Computed values

| compound | symmetry | system | experimental value | method | remark | result |
|---|---|---|---|---|---|---|
| PtSSe | No. 11 | sheet, layer number N = 1 | - | PBE+D3(BJ) | - | computed direct gap E_g,dir 1.694 eV |
| Ca2SbBr(11-20) surface | No. 187 | slab thickness = 5.3 Å | - | AM05 | - | VBM depth below vacuum 3.9 eV |
| alpha-NaHg | - | - | - | r²SCAN | - | N(E) within ~0.4 eV of E_F 0.370 states/eV per atom |
| Mg6SnPbO2 | No. 139 | - | - | GGA-PBE | - | N(E) within ~0.4 eV of E_F 0.146 states/eV per atom |
| Cs4HfZrI12 | No. 166 | neutral vacant iodine site (next to 1 Zr), simulation box of 36 atoms | - | GGA-PBEsol | - | maximum atom-resolved spin moment 0.386 μB |
| Ca2Al3As3 | No. 99 | neutral vacant aluminum site (10-fold site), simulation box of 32 atoms | - | GGA-PBEsol | - | average outward displacement of the defect's nearest neighbors 0.053 Å; max. displacement of host atoms 0.498 Å |
| BiSbTe3 | P21/m | sheet, 1 layer | - | HSE06@PBE | - | VBM depth below vacuum 5.3 eV |
| hcp Ag | P63/mmc | (0001) surface, 11.7 Å film | - | GGA-PBEsol | doubtful | N(E) within ~0.2 eV of E_F 0.293 states/eV per atom |
| CoNiGeSi3 | R3m | - | - | GGA-PBEsol | - | N(E) within ~0.2 eV of E_F 0.209 states/eV per atom |
| BaSrScTaO6 | No. 216 | - | - | GGA-PBEsol | - | Debye temperature Θ_D from the average sound velocity 532.7 K |
| CaFe2PAs(100) surface | No. 107 | slab thickness = 5.7 Å | - | DFT-LDA | doubtful | average nearest-neighbor distance ⟨d_NN⟩ 2.319 Å; z_max − z_min of the slab's atomic positions 4.063 Å; minimum interatomic distance 2.080 Å |
| Si2GeSn(010) surface | No. 8 | slab thickness = 10.3 Å | - | GGA-PBEsol | - | N(E) within ~0.2 eV of E_F 0.406 states/eV per atom |
| tungsten diselenide | No. 194 | neutral antisite selenium on the tungsten sublattice, 24-atom supercell at -1.2% (0001) epitaxial strain | undoped WSe2 (2H, P63/mmc): band gap 1.2 eV | DFT-LDA | - | computed max. energy gap near E_F 0.317 eV; computed electronic gap between occupied and empty levels 0.000 eV |
| chalcopyrite magnesium germanium phosphide(110) surface | - | slab thickness = 8.2 Å | bulk MgGeP2 (sphalerite, F-43m): band gap 2.0 eV | SCAN | - | computed direct gap E_g,dir 1.206 eV |
| TlSe | P63/mmc | (10-10) surface, 9.0 Å film | bulk TlSe (I4/mcm): band gap 0.74 eV | PBE+D3(BJ) | - | computed band gap 0.0 eV |
| NbZrN2(11-20) surface | No. 187 | slab thickness = 6.1 Å | - | PET-MAD-S 1.6 (machine-learned potential) | - | surface formation energy 2.7 J/m2 |
| Li3SbO4 | I4/mmm | (100) surface, 10.4 Å film | - | GGA-PBEsol | - | E_vac − E_CBM 4.0 eV |
| TaWS3Se | No. 12 | - | - | rev-vdW-DF2 | doubtful | N(E) within ~0.4 eV of E_F 0.438 states/eV per atom |
| HfZr | No. 187 | - | - | r²SCAN | - | formation energy from the elements 0.0 eV/atom |
| ScInN2(10-10) surface | No. 166 | slab thickness = 5.6 Å | - | GGA-PBEsol | - | work function φ 4.6 eV |
| zinc-blende ZnS(110) surface | No. 216 | slab thickness = 9.5 Å | - | DFT-LDA | doubtful: it includes the strain energy of another functional's geometry | surface formation energy 0.8 J/m2 |
| BaH2 | Pnma | (010) surface, 6.2 Å film | - | r²SCAN | - | surface formation energy 0.5 J/m2 |
| Co2GeSi(100) surface | No. 4 | slab thickness = 8.9 Å | - | GGA-PBEsol | - | work function φ 4.6 eV |
| TiW4(010) surface | No. 69 | slab thickness = 9.0 Å | - | PET-MAD-S 1.6 (machine-learned potential) | - | surface formation energy 3.2 J/m2 |